Computed values

With DFT-LDA, we obtain for InSc3Al2N6 (P3m1) a V/N of 12.9 Å³/atom.

Calculations on HfZr3S2Se6 (Pm, #6) (uniaxially strained by +3% along [010]) with GFN1-xTB (tight binding) (remark: doubtful: it relaxed to a cell whose proportions differ from the given one's by over 8%) yield a V/N of 24.3 Å³/atom.

With PET-OMAD-S (machine-learned potential), we obtain for Al3B5C (Amm2, #38) a V/N of 8.4 Å³/atom.

With DFT (PBEsol), we obtain for TiNbN2 (P4/mmm, #123) (biaxially strained by +0.75% in the (001) plane) a V/N of 10.2 Å³/atom.

Calculations on GeSi3 (R3m) (-2.4% biaxial strain in the (0001) plane) with Tersoff (force field) yield a V/N of 19.9 Å³/atom.

With DFT (PBEsol), we obtain for K2AuPCl6 (Fm-3m, #225) a V/N of 24.8 Å³/atom.

Calculations on Sc2In2BN5 (R3m, #160) with DFT (PBEsol) yield a V/N of 10.6 Å³/atom.

With DFT (PBE), we obtain for Mg4SeTe3 (P-4m2, #115) a V/N of 33.0 Å³/atom.

With PET-OMat-S (machine-learned potential), we obtain for Ba2BiTaS6 (Fm-3m, #225) a V/N of 27.1 Å³/atom.

Calculations on Ba2ZrSnO6 (P4/mmm, #123) (external pressure of 6 GPa) with rigid-ion Morse (force field) yield a V/N of 13.9 Å³/atom.

With rigid-ion Morse (force field), we obtain for m-ZrO2 a V/N of 11.8 Å³/atom. As measured, it has a volume of 11.74 Å³/atom (diffraction).

Calculations on NiCuGe2 (Pnnm, #58) with RPBE yield a V/N of 15.4 Å³/atom.